Crystal  Symmetry  Case  Theory  Remark  Result  experiment
CsBa2Au5Sn  P3m1, no. 156  -  GGA-PBE  -  mass density 8.62 g/cc; energy above the lowest-energy combination of other phases 46 meV/atom; cohesive energy 3.13 eV per atom; DOS(EF) 0.47 per eV per atom  -
barium yttrium tantalate  Fm-3m, no. 225  -  DD-r2SCANH with spin-orbit coupling  -  computed band gap 5.90 eV  band gap = 4.6 eV (powder, diffuse reflectance)
GaAs, doped with 10^20.4 cm⁻³ Mg, grown at 700 °C with anion share 0.5  -  -  VASP (PBEsol with hybrid band edges)  -  log10 of the hole concentration in cm⁻³ 18.75; acceptor depth 0.0203 eV; supersaturation of the dopant 0.402 eV  -
CsLaRu4Ge4  P4/mmm, no. 123  (001) facet, alternative slab cut  GGA-PBE  -  E_surf 0.43 J/m2  -
GaAs with 40% GaP, doped with 10^17.9 cm⁻³ C, grown at 1000 °C with anion share 0.3  -  -  VASP (PBEsol with hybrid band edges)  in holes, at the solubility limit  log10 of the maximum achievable doping in cm⁻³ 15.40  -
YTi6Rh3  P4/nmm, no. 129  -  r²SCAN  -  total magnetic moment per atom 0.00 μB/atom  -
Ti4Cd5N3  P-3m1  -  r²SCAN  -  formation enthalpy -1.00 eV per atom  -
SmCdSn  I4/mmm  -  r²SCAN  -  V/N 26.2 Å3/atom  -
silver containing trace lead at 620 °C under an applied −1.5 GPa  -  -  VASP (PBE)  positive pressure is hydrostatic tension  solute–vacancy binding energy 0.321 eV; impurity–vacancy exchange barrier 0.308 eV; jump attempt frequency 1.41 THz; solute diffusion coefficient as log₁₀ D (D in cm²/s) -9.517  -
Si, doped with 10^20 cm⁻³ Ga, grown at 1200 °C  -  -  Ours   (r2SCAN)  -  log10 of the hole concentration in cm⁻³ 20.00; acceptor depth 0.0398 eV; supersaturation of the dopant -0.274 eV  -
Cs3Cu4Se4  P2/m, no. 10  -  GGA-PBE  -  formation enthalpy -0.62 eV per atom  -
CaRh3B2  P6/mmm, no. 191  -  r²SCAN  -  formation enthalpy -0.69 eV per atom  -
YZr3N5  Cm, no. 8  compare: mixture  RPBE  -  RPBE equilibrium volume 14.26 Å3/atom; RPBE enthalpy of formation ΔHf at 0 K -1.417 eV per atom  -
Li4Pt3  P6/mmm  -  GGA-PBE  -  mass density 9.23 g/cc; energy above the lowest-energy combination of other phases 79 meV/atom; cohesive energy 3.80 eV per atom; DOS(EF) 0.30 per eV per atom  -
CaYOF3  P4/nmm, no. 129  -  r²SCAN  -  r2SCAN high-frequency relative permittivity 2.69  -
LaRuPO  P4/nmm, no. 129  (102) facet  GGA-PBE  -  work function φ 3.65 eV  -
RbK2GdV2O8  P-3m1, no. 164  -  r²SCAN  -  formation enthalpy -2.78 eV per atom  -
beryllium-doped BAs with a dopant concentration of 10^19.51 cm⁻³, grown at 900 °C and anion share 1  -  -  VASP (PBEsol with hybrid band edges)  -  log10 of the hole concentration in cm⁻³ 19.51; base-10 logarithm of the compensating charge per cubic centimeter 12.54; supersaturation of the dopant 0.139 eV  -
Eu2Ir2GaC  Immm, no. 71  -  r²SCAN  -  largest atomic magnetic moment 6.64 μB; saturation magnetisation μ_0M_s 1.28 T; absolute value of the spin polarization at EF 61 %; energy change from FM to the most stable non-FM ordering 5 meV per magnetic atom  -
zirconium nickel tin half-Heusler  -  -  r2SCAN+rVV10  -  V/N 18.9 Å3/atom  volume = 18.91 Å³/atom (diffraction)
Y3ScH  Pm-3m, no. 221  -  r2SCAN+rVV10  -  mass density 4.32 g/cc; cohesive energy 4.03 eV per atom; DOS(EF) 1.256 per eV per atom  -
La3CuGaS7  P63, no. 173  (10-12) facet  r²SCAN  -  E_surf 0.60 J/m2  -
LiSn2N3  Cmc21  -  r²SCAN  -  total magnetic moment per atom 0.00 μB/atom  -
AlIn3Sb4 at −1% strain  -  -  VASP (HSE06, coarse mesh)  -  radiative recombination coefficient B 1.28 10⁻¹⁰ cm³/s; log10 of the phononless electron Auger coefficient -28.98 cm⁶/s; log10 of the direct hole-hole-electron Auger recombination coefficient -28.81 cm⁶/s; lowest indirect valley (X or L) energy above the direct valley 0.321 eV  -
Hf2P3S  P4/nmm, no. 129  -  r2SCAN+rVV10  -  total magnetic moment per atom 0.00 μB/atom  -
20 µm of 3C-AlGaN2, doped to 5.5e15 cm⁻³  -  -  GGA-PBEsol  -  energy relative to the constituent binaries 16.0 meV/atom  -
KInZr2O6  P-1, no. 2  -  r2SCAN+rVV10  -  formation enthalpy -2.94 eV per atom  -
ScTiN2  R-3m, no. 166  -  r²SCAN  -  V/N 10.3 Å3/atom  -
YZnAsO  P4/nmm  -  r²SCAN  -  V/N 17.2 Å3/atom  -
Os(0001) at +2% strain, 25 °C, 1000 Pa  -  -  RPBE  -  lowest exchange energy Eex with the second layer 0.00 eV; O + H barrier height 1.67 eV; barrier for the reaction of OH with atomic hydrogen 0.86 eV  -
CrTiO5  C2/c, no. 15  (021) facet, nonmagnetic calculation  r2SCAN+rVV10  -  E_surf 0.61 J/m2  -
CuBe3Al2  R-3m, no. 166  -  r²SCAN  -  formation enthalpy -0.07 eV per atom  -